{"formula": "Zr3TaWC5", "sg": "Cm", "case": "neutral Ta-on-Zr antisite (site 3 of 3), 30-atom cell", "xc": "r2SCAN meta-GGA", "density of states within about 0.4 eV of the Fermi energy [states/eV per atom]": 0.256}
{"formula": "AgRbO2", "sg": "C2/c", "case": "oxygen-site phosphorus (P_O), 1 out of 16", "xc": "r2SCAN meta-GGA", "substitution energy E_sub [eV]": 2.49}
{"formula": "1T'-WTe2", "sg": "P21/m", "xc": "rev-vdW-DF2", "density of states within about 0.4 eV of the Fermi energy [states/eV per atom]": 0.274}
{"formula": "Co4PtNi8", "sg": "C2/m", "case": "(100) surface, 3.9 Å film", "xc": "HSE12s", "remark": "doubtful: the cells may be in different spin or electronic states, so their differences needn't come from the stated change", "net magnetization [μB/atom]": 1.41}
{"formula": "Zn6S5Se", "sg": "Cm", "case": "neutral S vacancy (site 1 of 5), 36-atom cell", "xc": "HSE06 hybrid DFT", "average displacement of first-nearest-neighbor atoms away from the defect site [Å]": -0.149, "maximum host-atom displacement [Å]": 0.667}
{"formula": "rock-salt CdSe", "case": "cadmium-site bismuth (Bi_Cd), 1 out of 16", "xc": "GGA-PBEsol", "unit-cell edge length a [Å]": 5.657, "avg. dopant–NN distance (6 neighbors) [Å]": 2.879, "volumetric strain based on volume per atom [%]": 1.559}
{"formula": "Ni4PtCo2Fe", "sg": "Pmmm", "case": "iron-site manganese (Mn_Fe), 1 out of 4", "xc": "GGA-PBEsol", "density of states within about 0.4 eV of the Fermi energy [states/eV per atom]": 1.171, "spin polarization near the Fermi level [%]": -48.14, "M_tot per cell [μ_B]": 36.81, "highest spin magnetic moment among all atomic sites [μ_B]": 2.995}
{"formula": "Na2CdSnS4", "sg": "I-4", "case": "(100) surface, 9.7 Å film", "xc": "GGA-PBEsol", "calculated min. direct gap [eV]": 2.033}
{"formula": "Ir2BaAs2", "sg": "I4/mmm", "xc": "GGA-PBEsol", "mean atomic volume [Å^3/atom]": 20.8}
{"formula": "Al4Cu3(11-20) slab", "sg": "R-3m", "case": "4.2-Å-thick slab", "xc": "HSE06 hybrid DFT", "remark": "doubtful", "density of states within about 0.2 eV of the Fermi energy [states/eV per atom]": 0.442}
{"formula": "ZnRh2Mg2", "sg": "P4/mbm", "case": "neutral missing zinc atom (V_Zn), 40-site supercell, all Δμ = 0 relative to the elemental phases", "xc": "r2SCAN+SOC", "remark": "doubtful: it includes the strain energy of another functional's geometry", "energy of formation [eV]": 2.95}
{"formula": "FeCo5", "sg": "P4/mmm", "case": "(110) surface, 6.9 Å film", "xc": "GGA-PBEsol", "WF [eV]": 4.73}
{"formula": "Ni5Ta", "sg": "F-43m", "case": "neutral missing nickel atom (V_Ni) (16-fold site), cell size N_atoms = 24", "xc": "r2SCAN meta-GGA", "density of states within about 0.4 eV of the Fermi energy [states/eV per atom]": 0.818}
{"formula": "Ti3NbO8", "sg": "Pmm2", "xc": "HSE06 hybrid DFT", "density of states within about 0.4 eV of the Fermi energy [states/eV per atom]": 0.272}
{"formula": "AuPd2Pt(11-20) slab", "sg": "R-3m", "case": "11.1-Å-thick slab", "xc": "r2SCAN meta-GGA", "average nearest-neighbor distance [Å]": 2.707, "z_max − z_min of the slab's atomic positions [Å]": 10.00, "minimum atomic pair distance r_min [Å]": 2.582}
{"formula": "CuCo6Ti5(001) slab", "sg": "Immm", "case": "18.1-Å-thick slab", "xc": "GGA-PBEsol", "WF [eV]": 4.51}
{"formula": "alpha-SnS", "observed": "a = 4.329 Å (orthorhombic, a, setting, XRD, on the paper's own axes)", "xc": "HSE06 hybrid DFT", "unit-cell edge length a [Å]": 11.38, "b-axis lattice constant [Å]": 3.962, "unit-cell parameter c [Å]": 4.497}
{"formula": "MoCs2OBr5", "sg": "I4mm", "case": "oxygen-site sulfur (S_O), 1 out of 4", "xc": "AM05", "M_tot per cell [μ_B]": 3.999, "highest spin magnetic moment among all atomic sites [μ_B]": 0.905}
{"formula": "Mo3N2", "sg": "R-3c", "case": "(10-11) surface, 8.3 Å film", "xc": "BEEF-vdW", "density of states within about 0.2 eV of the Fermi energy [states/eV per atom]": 0.689}
{"formula": "Ag2BaGe2(100) slab", "sg": "I4/mmm", "case": "9.1-Å-thick slab", "xc": "r2SCAN meta-GGA", "WF [eV]": 3.60}
{"formula": "LiCl", "case": "film with its surfaces parallel to the (110) planes, about 12 Å thick, with copper in place of the outermost lithium", "xc": "MS-PBEl", "electron affinity (EA) [eV]": 3.47}
{"formula": "BiNa3(10-11) slab", "sg": "P-3c1", "case": "10.3-Å-thick slab", "xc": "r2SCAN meta-GGA", "ionization energy [eV]": 3.29}
{"formula": "inverse perovskite SnSr3O", "xc": "HSE06 hybrid DFT", "calculated energy gap [eV]": 0.20}
{"formula": "LiCsTeCl6", "sg": "P312", "xc": "mBEEF", "mean atomic volume [Å^3/atom]": 33.6}